{"compound": "CsRbKAuPb₃Sn", "space_group": "Pmn2₁", "method": "G0W0 from r²SCAN (with r²SCAN's spin-orbit coupling added)", "minimum vertical band gap from one-shot GW with spin-orbit coupling [eV]": 1.14, "calculated difference between the direct and fundamental band gaps (G0W0+SOC) [eV]": 0.07}
{"compound": "Y₂Cu₂O₅", "space_group": "Pnma", "method": "r²SCAN+U", "energy gain of the most stable spin configuration, collinear or otherwise, over ferromagnetic alignment [meV per magnetic atom]": 42}
{"compound": "Al₄Ge₃", "space_group": "P4̄", "method": "r²SCAN", "volume [A^3/atom]": 19.1}
{"compound": "Ir₂MoO₇", "space_group": "P4₂/mmc", "method": "r²SCAN+rVV10", "theoretical density [g/cm³]": 7.85, "energy above the convex hull of competing phases [meV atom⁻¹]": 249, "cohesion energy [eV atom⁻¹]": 5.29, "Fermi-level density of states [per eV per atom]": 0.39}
{"compound": "Cu4WSe5", "space_group": "P3", "method": "r²SCAN+rVV10", "enthalpy of formation [eV atom⁻¹]": -0.27}
{"compound": "NiFeAl₂S₅", "space_group": "R3m", "method": "r²SCAN+rVV10", "theoretical density [g/cm³]": 3.58, "energy above the convex hull of competing phases [meV atom⁻¹]": 28, "cohesion energy [eV atom⁻¹]": 4.54, "Fermi-level density of states [per eV per atom]": 0.09}
{"compound": "GeV₂O₄", "space_group": "Fd3̄m", "method": "r²SCAN+U", "shear modulus of elasticity [GPa]": 84, "E [GPa]": 219}
{"compound": "Bi2Fe4O9", "space_group": "Pbam", "system": "(100) surface", "method": "r²SCAN+U", "specific surface energy [J/m2]": 0.86}
{"compound": "Bi3S5", "space_group": "P1", "method": "r²SCAN+rVV10", "theoretical density [g/cm³]": 6.52, "energy above the convex hull of competing phases [meV atom⁻¹]": 13, "cohesion energy [eV atom⁻¹]": 3.29}
{"compound": "BiMnO₃", "space_group": "C2/c", "method": "HSE06", "calculated smallest direct gap [eV]": 1.41, "theoretical density [g/cm³]": 8.44, "energy above the convex hull of competing phases [meV atom⁻¹]": 67, "experiment": "band gap 0.9 eV (monoclinic distorted perovskite, powder, soft X-ray emission and absorption); BiMnO3 (perovskite): density 8.43 g/cm³ (from unit-cell volume)"}
{"compound": "MgB2O4", "space_group": "I-4", "method": "r²SCAN", "volume [A^3/atom]": 8.3}
{"compound": "Na₆WO₆", "space_group": "R3̄", "method": "r²SCAN", "volume [A^3/atom]": 12.8}
{"compound": "BeCN₂", "space_group": "Pc", "system": "(102) surface plane", "method": "r²SCAN", "remark": "may be polar", "specific surface energy [J/m2]": 1.21}
{"compound": "Fe₄CoAl₅", "space_group": "P4/m", "system": "(120) surface plane", "method": "r²SCAN", "workfunction [eV]": 4.43}
{"compound": "BaBiCuF₇", "space_group": "P2/c", "method": "r²SCAN", "theoretical density [g/cm³]": 6.20, "energy above the convex hull of competing phases [meV atom⁻¹]": 10, "cohesion energy [eV atom⁻¹]": 4.31}
{"compound": "LiFeAlH₆", "space_group": "P312", "method": "HSE06", "calculated smallest direct gap [eV]": 3.82}
{"compound": "NiPd₃Cu₂", "space_group": "P4/mmm", "system": "double counting: fixed, bands: r2scan, kelvin: 600", "method": "r²SCAN+DMFT at 600 K with a fixed double counting, paramagnetic", "calculated paramagnetic-phase band gap from dynamical mean-field theory [eV]": 0.0}
{"compound": "NbSbSe4", "space_group": "P4122", "method": "r²SCAN+rVV10", "volume [A^3/atom]": 26.4}
{"compound": "MnFeHfN3", "space_group": "Cm", "method": "r²SCAN", "theoretical density [g/cm³]": 7.77, "energy above the convex hull of competing phases [meV atom⁻¹]": 30, "cohesion energy [eV atom⁻¹]": 5.70}
{"compound": "CrTe", "space_group": "Fm-3m", "method": "r²SCAN+rVV10", "enthalpy of formation [eV atom⁻¹]": -0.35}
{"compound": "Li₅AsO", "space_group": "Ama2", "method": "HSE06", "calculated E_g [eV]": 2.28}
{"compound": "rock salt LaN", "space_group": "Fm3̄m", "method": "r²SCAN", "volume [A^3/atom]": 18.7, "experiment": "volume 18.62 Å³/atom (diffraction)"}
{"compound": "Zn₂CrO₄", "space_group": "Fd3̄m", "method": "r²SCAN+U", "bulk modulus [GPa]": 191}
{"compound": "SmBiO₄", "space_group": "P2₁/c", "method": "r²SCAN", "theoretical density [g/cm³]": 8.49, "energy above the convex hull of competing phases [meV atom⁻¹]": 46}
{"compound": "Hf2IrAuGe2", "space_group": "P21/m", "method": "r²SCAN", "theoretical density [g/cm³]": 14.42, "energy above the convex hull of competing phases [meV atom⁻¹]": 9, "cohesion energy [eV atom⁻¹]": 5.88, "Fermi-level density of states [per eV per atom]": 0.13}
{"compound": "Li₄ZnTi₈V₄N₁₇", "space_group": "I4/m", "method": "GGA-PBEsol", "shear modulus of elasticity [GPa]": 171, "E [GPa]": 415}
{"compound": "SrCuC", "space_group": "P-1", "method": "r²SCAN", "theoretical density [g/cm³]": 5.13, "energy above the convex hull of competing phases [meV atom⁻¹]": 47, "cohesion energy [eV atom⁻¹]": 4.51, "Fermi-level density of states [per eV per atom]": 0.22}
{"compound": "ZrSnGe", "space_group": "I4₁/amd", "method": "r²SCAN", "volume [A^3/atom]": 20.6}
{"compound": "W₂CuSn", "space_group": "P4/nmm", "method": "r²SCAN", "enthalpy of formation [eV atom⁻¹]": 0.28}
{"compound": "FePdSbO₅", "space_group": "P1̄", "method": "r²SCAN+U+rVV10", "enthalpy of formation [eV atom⁻¹]": -1.38}
{"compound": "ScGaHfO₅", "space_group": "P2/m", "method": "r²SCAN+rVV10", "theoretical density [g/cm³]": 6.13, "energy above the convex hull of competing phases [meV atom⁻¹]": 43, "cohesion energy [eV atom⁻¹]": 6.82}
{"compound": "MgTa₂N₄", "space_group": "Cm", "method": "r²SCAN", "enthalpy of formation [eV atom⁻¹]": -1.20}